Formula & Symmetry & Case & Method & Remark & Result & experiment \\
\hline
SrMg8Hg3S12 & P1 & (1-34) surface & r²SCAN & - & E$_{surf}$ 0.53 J/m² & - \\
YSbSe$_3$ & P2$_1$/m & - & r²SCAN & - & D$_{calc}$ 5.04 g/cm³; decomposition energy (negative if stable) 29 meV/atom; E$_{coh}$ 4.06 eV/atom & - \\
ordered Hg$_{0.5}$Zn$_{0.5}$S & I$\bar{4}$2d & - & HSE & - & computed energy band gap 1.62 eV & - \\
InSiAs & Imm2 & - & r²SCAN & - & r2SCAN electronic dielectric constant 12.45 & - \\
Ba$_4$Sn$_3$O$_{10}$ & Cmce & - & r²SCAN & - & shear modulus 38 GPa; Young's modulus E 100 GPa & - \\
BaSi2-type barium digermanide(210) & - & - & PET-MAD & - & adsorption energy of intact H$_2$ from a machine-learned potential, with geometries optimized by the same potential -0.10 eV & - \\
spinel zinc ferrite & Fd$\bar{3}$m & - & r²SCAN & - & D$_{calc}$ 5.36 g/cm³; decomposition energy (negative if stable) 30 meV/atom; E$_{coh}$ 4.81 eV/atom & density 5.4 g/cm³ (spinel, X-ray density) \\
Sr$_2$GaSbO$_6$ & I4/m & - & r²SCAN & - & elongation of the equilibrium crystal shape 1; Wulff shape flatness 1; mean surface energy of the equilibrium morphology 1.36 J/m²; formation energy E$_f$ of 5 nm NPs -2.341 eV/atom; ECS sphericity 0.96 & - \\
CaCd$_3$O$_4$ & Cmmm & - & HSE & or more & min[E$_{CB2}$(k) − E$_{CB1}$(k)] for k near the CBM (HSE06) 3 eV & - \\
SrMg$_{12}$ & I4/mmm & - & r²SCAN & - & shear modulus 25 GPa; Young's modulus E 60 GPa & - \\
CuGaSeS & I2$_1$2$_1$2$_1$ & - & r2SCAN+rVV10 & - & D$_{calc}$ 5.09 g/cm³; decomposition energy (negative if stable) 8 meV/atom; E$_{coh}$ 3.85 eV/atom & - \\
hexagonal magnesium boron nitride & - & - & PBE0 & - & computed energy band gap 3.30 eV & - \\
CuInTeS & I2$_1$2$_1$2$_1$ & - & HSE & - & computed E$_g$ (direct) 0.81 eV; computed E$_g$^SOC 0.68 eV & - \\
CdZn$_2$Se$_3$(33$\bar{1}$) & Cc & - & r²SCAN & - & E$_{surf}$ 0.40 J/m² & - \\
LaOsGe3 & I4mm & (112) surface & r²SCAN & - & E$_{surf}$ 1.27 J/m² & - \\
HfTa$_5$C$_6$ & C2/m & neutral V$_{C}$ center & r²SCAN & - & total magnetic moment difference (cell with one vacancy minus perfect cell) 0.00 μB & - \\
InSbTe$_2$ & R3m & - & r2SCAN+rVV10 & - & formation enthalpy -0.15 eV/atom & - \\
Ba$_5$Ta$_4$O$_{15}$ & P$\bar{3}$m1 & - & r²SCAN & - & volume 14.4 A^3/atom & volume 14.29 Å³/atom (298 K, diffraction) \\
Ca2Mg3Al & R-3m & - & r2SCAN+rVV10 & - & shear modulus 27 GPa; Young's modulus E 64 GPa & - \\
Fe$_2$CoGe & Pmmn & - & r²SCAN & - & shear modulus 59 GPa; Young's modulus E 157 GPa & - \\
La$_4$CoIn & C2/m & - & r2SCAN+rVV10 & - & D$_{calc}$ 6.88 g/cm³; decomposition energy (negative if stable) 27 meV/atom; E$_{coh}$ 4.35 eV/atom; density of states at the Fermi level 0.84 per eV per atom & - \\
Nb$_2$SeF$_{14}$ & P2$_1$/c & - & r2SCAN+rVV10 & - & volume 15.4 A^3/atom & volume 16.63 Å³/atom (diffraction) \\
LaLuO$_2$ & R$\bar{3}$m & - & r²SCAN & - & energy cost of the most favourable interchange of two atoms of different species 2.26 eV & - \\
tetragonal Ruddlesden-Popper Sr$_3$Hf$_2$O$_7$ & - & - & HSE & - & magnetic moment per atom 0.00 μ_B/atom & - \\
Rb$_2$Zn$_5$As$_4$(110) & Cmcm & - & r²SCAN & - & E$_{surf}$ 0.47 J/m² & - \\
La$_2$AgIn$_3$ & P3m1 & - & r²SCAN & - & volume 27.9 A^3/atom & - \\
TiN (titanium nitride) & - & - & revTPSS & - & computed energy band gap 0.00 eV & band gap 0 eV (rock-salt (B1), a metal, no gap) \\
Ti$_2$SnO$_6$ & P$\bar{3}$1m & neutral V$_{O}$ center, O-rich & r²SCAN & - & defect formation energy 4.22 eV & - \\
ordered Cd$_{0.8}$Zn$_{0.2}$Te & I$\bar{4}$ & - & r2SCAN+rVV10 & - & magnetic moment per atom 0.00 μ_B/atom & - \\
Ca5Rh14B10 & Fmmm & (010) surface & the study of adsorption in HSE06 (starting from r2SCAN's structures) & - & CO adsorption energy (HSE06) -2.718 eV & - \\
rutile GeO2 & P42/mnm & - & DFT-LDA & - & volume 9.2 A^3/atom & volume 9.22 Å³/atom (diffraction) \\
PmI$_3$ (promethium(III) iodide) & P6$_3$/mmc & - & r2SCAN+rVV10 & - & formation enthalpy -1.54 eV/atom & - \\